DFT results

HSEsol gives Cs2PbO3 [Cmcm, orthorhombic] a theoretical minimum direct energy gap of 3.03 eV, a theoretical band gap with SOC of 3.02 eV, a ρ_calc of 6.67 g/cm^3 and an E_compound − E_competing phases of -52 meV atom⁻¹.
DFT-HSE06 predicts that Ba3SiTe5 [Pna21] has a theoretical minimum direct energy gap of 2.03 eV.
DFT-HSE06 predicts that tin monoselenide [Cmcm, orthorhombic] has a theoretical minimum direct energy gap of 0.76 eV and a theoretical band gap with SOC of 0.63 eV. Experiment gives SnSe (orthorhombic distorted rocksalt) a band gap of 0.9 eV. Experiment gives SnSe (orthorhombic layered Pmcn, Pnma) a smallest direct gap of 1.05 eV (300 K, polarised white-light reflection/transmission).
DFT-HSE06 predicts that Na2MoO4 [Pnma] has a theoretical minimum direct energy gap of 6.01 eV and a theoretical band gap with SOC of 5.97 eV. When Na2MoO4 (Fd-3m) is measured, the optical gap is 4.57 eV (absorption edge from [F(R)hv]^2 plot, UV-Vis diffuse reflectance).
DFT-HSE06 predicts that NaLiCuPO4 [P62] has a theoretical minimum direct energy gap of 4.55 eV, a ρ_calc of 2.97 g/cm^3 and an E_compound − E_competing phases of 120 meV atom⁻¹.
DFT-HSE06 gives potassium calcium niobate [P21/m, monoclinic] a theoretical minimum direct energy gap of 3.45 eV and a theoretical band gap with SOC of 3.45 eV. Measurements on it find an optical gap of 3.5 eV (at an unstated temperature).
DFT-HSE06 gives B4AsP3 [I-42m, tetragonal] a theoretical minimum direct energy gap of 2.06 eV and a theoretical band gap with SOC of 1.87 eV.
DFT-HSE06 gives YCuOTe [P4/nmm, tetragonal] a theoretical minimum direct energy gap of 2.67 eV and a theoretical band gap with SOC of 1.91 eV.
DFT-HSE06 gives Li3Ga2N3 [P63mc, hexagonal] a theoretical minimum direct energy gap of 2.23 eV, a theoretical band gap with SOC of 2.22 eV, a ρ_calc of 4.37 g/cm^3 and an E_compound − E_competing phases of 69 meV atom⁻¹.
DFT-HSE06 predicts that Tl2TiO3 [Pnma, orthorhombic] has a theoretical minimum direct energy gap of 2.86 eV and a theoretical band gap with SOC of 2.72 eV.
DFT-HSE06 gives Al2TeS4 [I4/m, tetragonal] a theoretical minimum direct energy gap of 2.93 eV.
DFT-HSE06 predicts that Ca2ScAlO5 [Pnma, orthorhombic] has a theoretical minimum direct energy gap of 5.20 eV, a ρ_calc of 3.37 g/cm^3 and an E_compound − E_competing phases of 21 meV atom⁻¹.
DFT-HSE06 predicts that KAgIn2O4 [P-3m1] has a theoretical minimum direct energy gap of 3.14 eV and a theoretical band gap with SOC of 2.19 eV.
DFT-HSE06 predicts that SrPbTe2 [R-3m, rhombohedral] has a theoretical minimum direct energy gap of 2.14 eV and a theoretical band gap with SOC of 1.32 eV.
DFT-HSE06 gives ZnGa2HfN4 [Pmn21, orthorhombic] a theoretical minimum direct energy gap of 3.89 eV, a theoretical band gap with SOC of 3.42 eV, a ρ_calc of 7.34 g/cm^3 and an E_compound − E_competing phases of 73 meV atom⁻¹.
DFT-HSE06 predicts that Cu2GaAlO4 [Pbcn, orthorhombic] has a theoretical minimum direct energy gap of 3.05 eV, a ρ_calc of 5.71 g/cm^3 and an E_compound − E_competing phases of 6 meV atom⁻¹.
DFT-HSE06 predicts that yttrium oxytungstate [C2/c, monoclinic] has a theoretical minimum direct energy gap of 4.19 eV and a theoretical band gap with SOC of 4.06 eV.
DFT-HSE06 gives PbThO3 [P4/nmm] a theoretical minimum direct energy gap of 3.43 eV, a theoretical band gap with SOC of 3.09 eV, a ρ_calc of 9.17 g/cm^3 and an E_compound − E_competing phases of 22 meV atom⁻¹.
DFT-HSE06 gives CaAlSnN3 [Pmn21, orthorhombic] a theoretical minimum direct energy gap of 2.85 eV and a ρ_calc of 4.49 g/cm^3.
r2SCAN+rVV10 gives Pa2SnO6 [P-1, triclinic] a theoretical minimum direct energy gap of 1.65 eV.
DFT-HSE06 predicts that (N2Se2S)(CF3SO3) [P21/c, monoclinic] has a theoretical minimum direct energy gap of 1.95 eV and a theoretical band gap with SOC of 1.95 eV.
DFT-HSE06 predicts that gadolinium pyrogermanate [P1, triclinic] has a theoretical minimum direct energy gap of 5.21 eV.
HSE06+D3 gives CsZn2AlTe4 [C2221, orthorhombic] a theoretical minimum direct energy gap of 2.31 eV, a theoretical band gap with SOC of 2.09 eV, a ρ_calc of 5.34 g/cm^3 and an E_compound − E_competing phases of 40 meV atom⁻¹.
DFT-HSE06 predicts that SnGe2O5 [Pbam, orthorhombic] has a theoretical minimum direct energy gap of 1.85 eV and a theoretical band gap with SOC of 1.52 eV.
DFT-HSE06 gives Ag4CdGe2S7 [Cc, monoclinic] a theoretical minimum direct energy gap of 1.92 eV.
DFT-HSE06 gives CdZnO2 [I-42d, tetragonal] a theoretical minimum direct energy gap of 1.48 eV, a ρ_calc of 6.25 g/cm^3 and an E_compound − E_competing phases of 30 meV atom⁻¹.
DFT-HSE06 predicts that Ba3SnO [P63/mmc] has a theoretical minimum direct energy gap of 0.55 eV and a theoretical band gap with SOC of 0.38 eV.
DFT-HSE06 predicts that BaFeO2F [P3121] has a theoretical minimum direct energy gap of 4.29 eV, a ρ_calc of 6.09 g/cm^3 and an E_compound − E_competing phases of 73 meV atom⁻¹.
DFT-HSE06 gives PbLa6O4(PO4)4 [P-1, triclinic] a theoretical minimum direct energy gap of 5.81 eV, a ρ_calc of 5.61 g/cm^3 and an E_compound − E_competing phases of 33 meV atom⁻¹.
DFT-HSE06 gives NaAcS2 [R-3m, rhombohedral] a theoretical minimum direct energy gap of 3.96 eV and a theoretical band gap with SOC of 3.59 eV.
DFT-HSE06 predicts that Pb5Ti4O13 [Pmmn, orthorhombic] has a theoretical minimum direct energy gap of 3.24 eV.
r2SCAN+U predicts that Fe2Cr3O12 [P-1] has a theoretical minimum direct energy gap of 2.11 eV.